{"formula": "D023 ZrAl₃", "sg": "I4/mmm, #139", "case": "pressurized to 5 GPa", "xc": "DFT (r2SCAN)", "density of states within about 0.2 eV of the Fermi level [states/eV per atom]": 0.246}
{"formula": "TaRuIrCo", "sg": "Pmmm, #47", "case": "(100) in-plane biaxial strain of -1%", "xc": "DFT (PBEsol)", "density of states within about 0.2 eV of the Fermi level [states/eV per atom]": 0.797, "mean Fermi velocity [10⁵ m/s]": 4.144, "energy relative to the unstrained cell [meV/atom]": 3.674, "mean in-plane stress, positive in tension [GPa]": -4.424}
{"formula": "NbSSe", "case": "sheet", "xc": "DFT (PBE)", "density of states within about 0.2 eV of the Fermi level [states/eV per atom]": 0.932, "mean in-plane Young's modulus of the sheet [N/m]": 85.41}
{"formula": "MnP-type PdGe", "sg": "Pnma", "case": "-2.25% uniaxial strain along [001]", "xc": "PBE+SOC", "remark": "doubtful: the k-mesh, or the interpolation on it, may be too coarse", "density of states within about 0.2 eV of the Fermi level [states/eV per atom]": 0.247}
{"formula": "Ba₂AuSbS₄", "sg": "Pmmm, #47", "case": "pressurized to 1.5 GPa", "xc": "DFT (PBEsol)", "density of states within about 0.2 eV of the Fermi level [states/eV per atom]": 0.317}
{"formula": "NaCuO₂", "sg": "P4/mmm, #123", "xc": "PBE+D3", "density of states within about 0.2 eV of the Fermi level [states/eV per atom]": 0.840, "mean Fermi velocity [10⁵ m/s]": 2.586}
{"formula": "PtPd₂", "sg": "I4/mmm, #139", "case": "+1% axial strain in the [100] direction", "xc": "DFT (PBE)", "density of states within about 0.2 eV of the Fermi level [states/eV per atom]": 2.089, "energy relative to the unstrained cell [meV/atom]": 0.705, "uniaxial stress, positive in tension [GPa]": 1.413}
{"formula": "ordered CdSe₀.₇₅S₀.₂₅", "sg": "Pm-3m, #221", "case": "in the unit cell of Sn₄Se₃S", "xc": "DFT (PBEsol)", "remark": "doubtful", "density of states within about 0.2 eV of the Fermi level [states/eV per atom]": 0.186}
{"formula": "ordered Hf₀.₆Zr₀.₄N", "sg": "I4/mmm, #139", "xc": "DFT (PBEsol)", "density of states within about 0.2 eV of the Fermi level [states/eV per atom]": 0.310, "shear modulus (Hill average) [GPa]": 164.7, "Young's modulus (Hill average) [GPa]": 413.8, "elastic constant C11 [GPa]": 484.0, "elastic constant C12 [GPa]": 253.6, "elastic constant C13 [GPa]": 115.3}
{"formula": "ordered Ga₀.₂₅Al₀.₇₅Sb", "sg": "Pmm2, #25", "case": "pressurized to 8 GPa", "xc": "DFT (PBEsol)", "remark": "doubtful: the k-mesh, or the interpolation on it, may be too coarse", "density of states within about 0.2 eV of the Fermi level [states/eV per atom]": 0.461}
{"formula": "CuC₂N₂S₂", "sg": "P-1, #2", "xc": "DFT-LDA", "density of states within about 0.2 eV of the Fermi level [states/eV per atom]": 0.253}
{"formula": "ordered Hf₀.₅Zr₀.₅WNb", "sg": "Imm2, #44", "xc": "DFT (PBEsol)", "density of states within about 0.2 eV of the Fermi level [states/eV per atom]": 0.903}
{"formula": "SnNbS₂Se₂", "sg": "P3m1, #156", "xc": "optB88-vdW", "density of states within about 0.2 eV of the Fermi level [states/eV per atom]": 0.597}
{"formula": "Mn2NCl", "sg": "P3m1", "case": "on the lattice of Co2NCl", "xc": "DFT (PBEsol)", "density of states within about 0.2 eV of the Fermi level [states/eV per atom]": 0.786, "mean Fermi velocity [10⁵ m/s]": 1.944, "spin polarisation near the Fermi level [%]": 60.70, "largest spin moment on one atom [μB]": 2.881}
{"formula": "Zr3Ta3In4", "sg": "Amm2", "xc": "DFT (PBE)", "density of states within about 0.2 eV of the Fermi level [states/eV per atom]": 0.806}
{"formula": "delafossite PdCoO₂", "sg": "R-3m, #166", "case": "-1.2% axial strain in the [11-20] direction", "xc": "DFT (PBE)", "remark": "doubtful", "density of states within about 0.2 eV of the Fermi level [states/eV per atom]": 0.205}
{"formula": "La₂Au₄AgAl", "sg": "R-3m, #166", "xc": "LAK", "density of states within about 0.2 eV of the Fermi level [states/eV per atom]": 0.455}
{"formula": "TaSnSe₄", "sg": "P2/m, #10", "case": "in the unit cell of TaPtSe₄", "xc": "PBE+D3(BJ)", "density of states within about 0.2 eV of the Fermi level [states/eV per atom]": 0.387}
{"formula": "LuCu2Tl", "sg": "Fm-3m", "xc": "vdW-DF-cx", "density of states within about 0.2 eV of the Fermi level [states/eV per atom]": 0.306, "mean Fermi velocity [10⁵ m/s]": 7.985, "shear modulus (Hill average) [GPa]": 45.15, "Young's modulus (Hill average) [GPa]": 118.8, "elastic constant C11 [GPa]": 139.0, "elastic constant C12 [GPa]": 91.40}
{"formula": "Ru3Pt", "sg": "Pm-3m", "xc": "DFT-LDA", "density of states within about 0.2 eV of the Fermi level [states/eV per atom]": 0.965, "mean Fermi velocity [10⁵ m/s]": 6.285}
{"formula": "NbWO4", "sg": "Cmmm", "xc": "DFT (PBEsol)", "density of states within about 0.2 eV of the Fermi level [states/eV per atom]": 0.474}
{"formula": "AuNiCd₂Pb₂", "sg": "F222, #22", "xc": "PBE+rVV10L", "remark": "doubtful", "density of states within about 0.2 eV of the Fermi level [states/eV per atom]": 0.540}
{"formula": "Pt₃Cd₃Ga₂", "sg": "Pmm2, #25", "case": "-0.8% axial strain in the [001] direction", "xc": "r2SCAN+rVV10", "density of states within about 0.2 eV of the Fermi level [states/eV per atom]": 0.315}
{"formula": "SbVO₄", "sg": "I-4m2, #119", "xc": "DFT (r2SCAN)", "remark": "not the ground state", "density of states within about 0.2 eV of the Fermi level [states/eV per atom]": 0.181, "spin polarisation near the Fermi level [%]": 85.04, "largest spin moment on one atom [μB]": 1.484}
{"formula": "C15b Laves phase MgCu₄Sn", "case": "+1% axial strain in the [110] direction", "xc": "DFT (PBEsol)", "density of states within about 0.2 eV of the Fermi level [states/eV per atom]": 0.152, "energy relative to the unstrained cell [meV/atom]": 0.668, "uniaxial stress, positive in tension [GPa]": 1.664}
{"formula": "ZrNbC2", "sg": "P4/mmm", "xc": "DFT (PBEsol)", "density of states within about 0.2 eV of the Fermi level [states/eV per atom]": 0.318, "mean Fermi velocity [10⁵ m/s]": 6.604, "shear modulus (Hill average) [GPa]": 202.6, "Young's modulus (Hill average) [GPa]": 489.0, "elastic constant C11 [GPa]": 528.6, "elastic constant C12 [GPa]": 187.7, "lab value": "Zr0.5Nb0.5C (alloy, Fm-3m): Young's modulus 451 GPa (before irradiation)"}
{"formula": "SnNbS₄", "sg": "P3m1, #156", "xc": "DFT (r2SCAN)", "density of states within about 0.2 eV of the Fermi level [states/eV per atom]": 0.373}
{"formula": "Si5C4Ge", "sg": "P3m1", "xc": "SCAN", "density of states within about 0.2 eV of the Fermi level [states/eV per atom]": 0.185}
{"formula": "ordered W₀.₅Mo₀.₅", "sg": "R3, #146", "xc": "LAK", "density of states within about 0.2 eV of the Fermi level [states/eV per atom]": 0.385}
{"formula": "Li", "sg": "Fm-3m", "xc": "DFT (PBE)", "density of states within about 0.2 eV of the Fermi level [states/eV per atom]": 0.496, "mean Fermi velocity [10⁵ m/s]": 7.968, "Drude plasma energy (mean over directions) [eV]": 6.650, "resistivity times mean free path, ρλ (mean over directions) [10⁻¹⁶ Ω m²]": 9.380, "lab value": "Li (Im-3m): plasma energy 6.4 eV (Drude fit to optical data)"}
{"formula": "SrSc₂PbO₆", "sg": "P4/mmm, #123", "case": "pressurized to 6 GPa", "xc": "DFT (PBEsol)", "density of states within about 0.2 eV of the Fermi level [states/eV per atom]": 0.969}
{"formula": "δ-TiH₂", "sg": "Fm-3m, #225", "case": "+2.4% strain along [111], no Poisson relaxation", "xc": "WC", "density of states within about 0.2 eV of the Fermi level [states/eV per atom]": 0.561, "mean Fermi velocity [10⁵ m/s]": 1.837}